Computed values

formula & symmetry & system & lab value & functional & remark & result \\
\hline
cubic BN & - & under +1.5% shear between [110] and [001] & - & r²SCAN & - & mean distance to the nearest neighbour 1.554 Å; shortest distance from N to its first shell of neighbours 1.554 Å; longest distance from N to its first shell of neighbours 1.575 Å \\
cubic InBa$_{2}$AsO$_{6}$ & No. 225 & - & - & r²SCAN & - & calculated band gap 0.64 eV \\
TiReSn2S8 & C2/m & - & - & HSE & without LO-TO splitting & highest zone-center phonon frequency 371 cm⁻¹ \\
SrTiPt2Ga & I-4m2 & -1.5% biaxial strain in the (001) plane & - & HSE & without LO-TO splitting & highest zone-center phonon frequency 240 cm⁻¹ \\
BaPtInSn2 & Imm2 & - & - & GGA-PBEsol & - & formation energy -0.70 eV per atom \\
monoclinic ordered Zr$_{0.5}$Ti$_{0.5}$Zn$_{5}$ & No. 12 & - & - & GGA-PBEsol & - & calculated band gap 0.00 eV \\
trigonal TiHfNS & No. 164 & - & - & MACE-MPA-0 (machine-learned potential) & - & volume 13.4 Å³ per atom \\
monoclinic Tl$_{3}$La$_{3}$S$_{3}$TeSe$_{2}$ & No. 8 & under +1.8% shear between [100] and [010] & - & GGA-PBEsol & without LO-TO splitting & highest zone-center phonon frequency 224 cm⁻¹ \\
hexagonal VW$_{5}$N$_{6}$ & No. 187 & - & - & GGA-PBEsol & - & density 14.89 g/cm³; mean distance to the nearest neighbour 2.149 Å; lattice constant a 2.828 Å; lattice constant c 16.97 Å; mean distance from the V site to its 6 nearest neighbours 2.097 Å \\
AlB2N3 & Cm & at 8 GPa & - & DD-r2SCANH & - & calculated band gap 4.70 eV \\
rhombohedral SnIn$_{2}$CdO$_{6}$ & No. 146 & uniaxial strain ε = +3% along [1$\bar{1}$00] & - & GGA-PBEsol & doubtful & static dielectric constant 13.8 \\
Nb & Fddd & - & Nb (Im-3m): volume 17.98 Å³/atom (diffraction) & optB88-vdW & - & volume 18.4 Å³ per atom \\
tetragonal CuCdBaAs$_{2}$ & No. 119 & - & - & HSE & without LO-TO splitting & highest zone-center phonon frequency 179 cm⁻¹ \\
tetragonal Au$_{2}$TaMg & No. 139 & - & - & r2SCAN+SOC & - & formation energy -0.17 eV per atom \\
orthorhombic ordered In$_{0.75}$Ga$_{0.25}$P & No. 38 & - & - & r²SCAN & - & highest zone-centre vibration of the computed cell 360.7 cm⁻¹; energy of mixing from GaP and InP in the P42/mnm structure 22.10 meV/atom \\
tetragonal ordered Sc$_{0.2}$In$_{0.8}$N & No. 119 & - & - & GGA-PBEsol & - & lowest optical phonon at the zone centre (negative if imaginary) 74.74 cm⁻¹ \\